Simulation summary

Crystal, Symmetry, Case, Theory, Result, expt.
cubic PtZn7, Fm-3m, -, RPA@r2SCAN, energy of formation -0.2 eV/atom, -
orthorhombic Fe5Pt6Pd, Cmmm, -, PET-OMat-S (machine-learned potential), energy of formation -0.2 eV/atom, -
CoNi3Si4, Pmc21, -1.5% biaxial strain in the (001) plane, SevenNet-l3i5 (machine-learned potential), volume 12 Å³/atom, -
rutile NbO2, -, -, PBEsol, volume 12 Å³/atom, NbO2 (I41/a): volume 11.72 Å³/atom (diffraction)
hexagonal ScTl3C3, P63/mmc, -, HSE06, volume 17 Å³/atom, -
tetragonal MgAg2SnSe4, I-42m, +1.5% (110) biaxial strain, HSE06, strain normal to the (110) plane -1.361 %, -
monoclinic Au2CdGeS3Te, Cm, -, HSE06, mean distance from the Au site to its 4 nearest neighbours 2.715 Å, -
rhombohedral Hf2VS6, R-3, +3% (0001) biaxial strain, rev-vdW-DF2, volume 21 Å³/atom, -
CoGeF4, Pmn21, -, LDA, net moment 0.5 μB/atom, -
C12H12Cl4AuN2, P-1, at 1.5 GPa, r2SCAN+D3(BJ), lattice constant a 6.470 Å; lattice constant b 7.293 Å; lattice constant c 8.050 Å; density 2.609 g/cm³; mean distance to the nearest neighbour 1.302 Å; shortest distance from C to its first shell of neighbours 1.077 Å, -
rhombohedral HgCd4S2Te3, R3m, -, PET-OMAD-S (machine-learned potential), bulk modulus 46 GPa, -
trigonal CrPtF6, P-31c, -, r²SCAN, density 6.199 g/cm³; mean distance to the nearest neighbour 1.929 Å; lattice constant a 4.916 Å; lattice constant c 9.242 Å; mean distance from the Cr site to its 6 nearest neighbours 1.910 Å, -